Simulation summary

- SnGeCSi5 (space group P222, no. 16), uniaxial [001] strain of -3%: PBEsol atomic volume 18.7 A^3/atom
- HfTaCoSi2 (space group I-4m2, no. 119): BEEF-vdW electronic DOS in a window of about ±0.2 eV centered on the Fermi energy 0.875 states/eV per atom, spin polarization around the Fermi energy -12.24 %, largest on-site spin moment 1.030 μB, MAE per atom (> 0 for easy axis) 0.026 meV/atom, K_MCA (> 0 for an easy axis) 0.265 MJ/m³, orbital moment m_orb of the most strongly magnetic element 0.031 μB
- Pd3Co3Ni (space group I4mm, no. 107): MACE-MPA-0 (machine-learned potential) (remark: without LO-TO splitting) maximum zone-center phonon frequency (no LO-TO splitting) 227 cm^-1
- yttrium monocarbide (space group P63/mmc, no. 194): r2SCAN atomic volume 16.7 A^3/atom
- BaIr2Ga5 (space group Immm, no. 71): r²SCAN+D3(BJ) electronic DOS in a window of about ±0.2 eV centered on the Fermi energy 0.401 states/eV per atom
- PdFe8Pt3 (space group P2/m): PBEsol bulk modulus B 196 GPa
- CuS2O7 (space group P-1, no. 2): vdW-DF2 (remark: doubtful: it includes the strain energy of another functional's geometry) ΔE_f -1.09 eV/atom
- CsBe4Sb3 (space group P4/mmm, no. 123): MACE-MPA-0 (machine-learned potential) atomic volume 23.4 A^3/atom
- GaAl3N2As2 (space group Cm, no. 8): PBEsol atomic volume 15.6 A^3/atom
- W2Ru (space group I4/mmm): HSE06 (remark: doubtful: it includes the strain energy of another functional's geometry) ΔE_f 0.27 eV/atom
- SO3 (space group P-421c), at 3 GPa: r²SCAN+D3(BJ) a 8.935 angstrom, unit-cell parameter c 4.661 angstrom, D_calc 2.858 g/cm³, average nearest-neighbor distance ⟨d_NN⟩ 1.452 angstrom, shortest O–X distance (X in the first shell) 1.395 angstrom, longest O bond length in the first coordination shell 1.632 angstrom; vs observed: SO3 (gamma, Pna21) at ambient pressure: density 2290 kg/m³ (263 K)
- Zr6AuBi2 (space group P-62m, no. 189): HSE06 atomic volume 22.8 A^3/atom
- ordered TiIn0.5Ga0.5 (space group P4/mmm, no. 123): PBEsol+DMFT maximum PM-phase persistent d-shell moment 0.271 μB, largest instantaneous d-electron local moment 1.653 μB, quasiparticle mass enhancement 1.308
- BNH5I (space group Cmc21, no. 36): r²SCAN+rVV10 strong-absorption onset (α = 10 μm⁻¹) 5.350 eV, spectral reflectance at 589 nm 8.919 %, n at 589 nm 1.852, k at 589 nm 0.000, n at 193 nm 2.633, k at 193 nm 0.439
- Sc2Si4O11 (space group P-1, no. 2), uniaxial [100] strain of -1.6%: r²SCAN+rVV10 electron effective mass m* 1.37 m_e
- In6AlP2Sb5 (space group R3m, no. 160): r2SCAN D_calc 5.216 g/cm³, average nearest-neighbor distance ⟨d_NN⟩ 2.683 angstrom, a 4.462 angstrom, unit-cell parameter c 76.81 angstrom, mean bond length between the Al site and its 4 nearest neighbours 2.570 angstrom
- lithium metaarsenite (space group P21/m, no. 11): MS2 (remark: doubtful: it includes the strain energy of another functional's geometry) ΔE_f -1.49 eV/atom
- BaZnSi (space group P63/mmc, no. 194), +1.2% (10-10) biaxial strain: PBEsol atomic volume 26.3 A^3/atom; vs observed: unstrained BaZnSi (P63/mmc): volume 26.90 Å³/atom (diffraction)
- Mg2SnSiAs4 (space group I-4, no. 82), +2% (100) biaxial strain: LDA electron effective mass m* 0.09 m_e
- PbCd2HgSe4 (space group Aem2, no. 39): PET-OMat-S (machine-learned potential) Hill-averaged shear modulus G_H 6.72 GPa, aggregate Young's modulus Y (VRH) 19.07 GPa, highest Γ-point phonon frequency of the simulation cell 171.0 cm^-1, energy relative to the I-42m ordering 0.330 meV/atom, ν_H 0.419, speed of sound (longitudinal, polycrystalline) 2.826 km/s
- Co5NiAl6 (space group Cmmm, no. 65): r2SCAN atomic volume 11.3 A^3/atom
- magnesium orthotitanate (space group Imma, no. 74), at 8 GPa: HSE06 longest Mg bond length in the first coordination shell 2.093 angstrom, ΔV/V_0 -4.613 %
- Hf2MnSe4 (space group C2/m, no. 12): r2SCAN D_calc 7.928 g/cm³, average nearest-neighbor distance ⟨d_NN⟩ 2.662 angstrom, a 14.17 angstrom, lattice parameter b 3.731 angstrom, unit-cell parameter c 6.471 angstrom, β angle of the conventional unit cell 117.0 deg
- NaNCO (space group R3m): r2SCAN direction-averaged hole mass m_h (harmonic mean) 2.382 m_e